magnesium aluminate spinel (Fd-3m, #227) by HSE06 -> static dielectric constant ε0 8 [experimental value: static permittivity 7.9 (polycrystal, 96.6% dense, 295 K, Hakki-Coleman microwave resonator)]
TaO(PO4) (Ama2) by r²SCAN -> static dielectric constant ε0 14
monoclinic vanadium dioxyfluoride (VO2F) (Cc, #9) by r²SCAN -> static dielectric constant ε0 24
tetragonal barium peroxide by r2SCAN+rVV10 -> static dielectric constant ε0 13 [experimental value: static permittivity 10.7 (298 K, at 2 MHz)]
Lu4B6O15 (R3) by r²SCAN -> static dielectric constant ε0 7
orthorhombic AuNaSe (Cmme, #67) by r2SCAN+rVV10 -> static dielectric constant ε0 8
ε-gallium selenide by r2SCAN+rVV10 -> static dielectric constant ε0 9 [experimental value: static permittivity 9.8 (in the basal plane, infrared channel spectra)]
YSI (Pmmn) by r2SCAN+D4 -> static dielectric constant ε0 9
GeCl2 (Pnma) by r²SCAN -> static dielectric constant ε0 24
cubic AuTlTe (P2_13, #198) by r²SCAN -> static dielectric constant ε0 31
rhombohedral perovskite cesium germanium chloride by HSE06 -> static dielectric constant ε0 14
LuNbN2 (P63/mmc) by r²SCAN -> static dielectric constant ε0 28
Lu2Zr3O9 (P1) by r²SCAN -> static dielectric constant ε0 26
monoclinic MgNa2SiS4 (C2, #5) by r²SCAN -> static dielectric constant ε0 9
tetragonal MgB2C2 (I4/mcm, #140) by r²SCAN -> static dielectric constant ε0 30
1T-ZrS2 (P-3m1) by r²SCAN -> static dielectric constant ε0 30 [experimental value: static permittivity 34.5 (in the basal plane, infrared reflectivity)]
orthorhombic disodium hydrogen phosphate (Na2HPO4) (Pmn2_1, #31) by r²SCAN -> static dielectric constant ε0 4
BiSbTeSe2 (P21/m) by r2SCAN+rVV10 -> static dielectric constant ε0 83 [experimental value: BiSbTeSe2 (alloy, R-3m): static permittivity 200 (in the basal plane, Drude-Lorentz fit of far-infrared reflectivity)]
rhombohedral SrZr4As6O24 (R-3, #148) by r²SCAN -> static dielectric constant ε0 12
monoclinic tantalum pentoxide (Ta2O5) (C2/m, #12) by r²SCAN -> static dielectric constant ε0 37 [experimental value: Ta2O5 (β): static permittivity 24 (292 K, at 1 kHz)]
defect chalcopyrite mercury gallium telluride (I-4, #82) by r2SCAN+rVV10 -> static dielectric constant ε0 14
α-germanium selenide by r2SCAN+rVV10 -> static dielectric constant ε0 23
trigonal BaSiTeO6 (P312, #149) by r²SCAN -> static dielectric constant ε0 9
tetragonal KClF2 (P4/mmm, #123) by HSE06 -> static dielectric constant ε0 23